DFT results

Nb5Cr in Cmmm by DFT-PBEsol → volume 16 Å³/atom
intermetallic Hf₂Ni₂Au in #127 by DFT (r2SCAN) → volume 16 Å³/atom
titanium tantalum niobium germanide (Ti₃Ta₂NbGe₄) in #38 by PET-OMat-S (machine-learned potential) → volume 16 Å³/atom
ordered Hf₀.₅Ti₀.₅Se₂ in #74 by MACE-MPA-0 (machine-learned potential) → volume 25 Å³/atom
scandium aluminum nitride (Sc₂AlN₃) in #139 by DFT-PBEsol → volume 10 Å³/atom
strontium calcium sulfide (SrCa₅S₆) in #12 by r2SCAN+D3(BJ)-ATM → volume 24 Å³/atom
Cs₂TaCl₄I₂ in #139 by optB88-vdW → volume 34 Å³/atom
Hg₃SeTe₂ in #44 by DFT (r2SCAN) → volume 33 Å³/atom
Sc4ZrNi5 in P4/mmm by r2SCAN+rVV10 → volume 16 Å³/atom
HoSF in P4/nmm by DFT-PBEsol → volume 16 Å³/atom [experimental value: volume = 16.11 Å³/atom (diffraction)]
scandium palladium silicide (ScPdSi) in #187 by PET-MAD-S 1.6 (machine-learned potential) → volume 17 Å³/atom
PbAl2O4 in Ama2 by DFT-PBEsol → volume 14 Å³/atom [experimental value: volume = 14.14 Å³/atom (diffraction)]
SrRhO₆At in #149 by DFT (r2SCAN) → volume 15 Å³/atom
half-Heusler TiNiGe in #216 by DFT-PBEsol → volume 15 Å³/atom
strontium palladium silicide (SrPdSi₃) in #42 by DFT-PBEsol → volume 18 Å³/atom
niobium molybdenum hafnium oxide (NbMoHf₂O₈) in #21 by DFT-PBEsol → volume 13 Å³/atom
LiBa₂Sr₂B₃N₆ in #69 by DFT (r2SCAN) → volume 16 Å³/atom
MgAg₂SiS₄ in #121 by PET-MAD-S 1.6+D3(BJ) (machine-learned potential) → volume 21 Å³/atom
aluminum indium antimonide (AlIn₅Sb₆) in #157 by DFT (r2SCAN) → volume 34 Å³/atom
Fe2Co3Ga in P-3m1 by PET-OMat-S (machine-learned potential) → volume 12 Å³/atom
Ge3SnSiC3 in Cm by PET-OMat-S+D3(BJ) (machine-learned potential) → volume 15 Å³/atom
intermetallic TaW₂Mo₅ in #139 by TM → volume 16 Å³/atom
strontium lead telluride (SrPb₅Te₆) in #162 by hybrid DFT (HSE06) → volume 36 Å³/atom
Tl₂CuCl₂Br₂ in #139 by DFT-PBEsol → volume 26 Å³/atom
3R-MoTe₂ by rev-vdW-DF2 → volume 25 Å³/atom [experimental value: MoTe2 (P63/mmc): volume = 24.96 Å³/atom (diffraction)]
ordered Cs₀.₅Rb₀.₅VN₂ in #216 by DFT (r2SCAN) → volume 18 Å³/atom
lithium lutetium telluride (LiLuTe₂) in #166 by PET-OMat-S+D3(BJ) (machine-learned potential) → volume 26 Å³/atom
L12 Ag₃In by PET-OMat-S (machine-learned potential) → volume 19 Å³/atom [experimental value: volume = 17.79 Å³/atom (diffraction)]
Ti7Rh in Immm by DFT (r2SCAN) → volume 17 Å³/atom
gadolinium palladium antimonide (GdPdSb₂) in #129 by PET-OMat-S (machine-learned potential) → volume 24 Å³/atom
CuAg₃Cd₂Ge₂S₄Se₄ in #5 by PET-OMat-S (machine-learned potential) → volume 24 Å³/atom
ordered Zr₄PtIn₀.₅Ga₂.₅ in #139 by hybrid DFT (HSE06) → volume 19 Å³/atom